How well do first-principles methods describe K2CuFe(CN)6 (P-1)?

Volume. In the lab it is 15.84 Å³/atom (diffraction). Calculations give 15.62 Å³/atom with DFT-r2SCAN.